* Ba2SnS4 (P21/c): r2SCAN+rVV10 cell volume per atom 28.7 Å³ per atom; vs observed: Ba2SnS4 (Pna21): volume 29.54 Å³/atom (diffraction)
* copper manganese oxide (CuMnO2) (#12): r2SCAN+U cell volume per atom 11.6 Å³ per atom; vs observed: volume 11.38 Å³/atom (diffraction)
* intermetallic LaAu2Sn2 (#129): r²SCAN cell volume per atom 24.5 Å³ per atom
* bismuth molybdenum oxide (BiMoO4) (#63): r2SCAN+U cell volume per atom 13.7 Å³ per atom
* LaCu0.375Ga0.625O3 (R-3c), random alloy: r²SCAN (remark: The cell didn't keep the structure that is given, since the atoms of one kind of site moved 0.19 Å together, so its values are those of a distorted form) cell volume per atom 11.7 Å³ per atom
* V0.75Fe0.25 (#229), randomly mixed alloy: r²SCAN cell volume per atom 12.7 Å³ per atom
* In0.933Y0.067N (#186), randomly mixed alloy: r²SCAN cell volume per atom 15.8 Å³ per atom
* Nb0.75Y0.25B2 (#191), randomly mixed alloy: r²SCAN cell volume per atom 9.8 Å³ per atom
* rhodium hafnium telluride (RhHfTe4) (#10): r2SCAN+rVV10 cell volume per atom 28.1 Å³ per atom
* magnesium gold fluoride (MgAu2F12) (#115): r2SCAN+rVV10 cell volume per atom 15.0 Å³ per atom
* sodium palladium fluoride (Na2PdF6) (#150): r²SCAN cell volume per atom 14.0 Å³ per atom
* zinc telluride (#164): r2SCAN+rVV10 cell volume per atom 28.2 Å³ per atom; vs observed: ZnTe (F-43m): volume 28.22 Å³/atom (diffraction)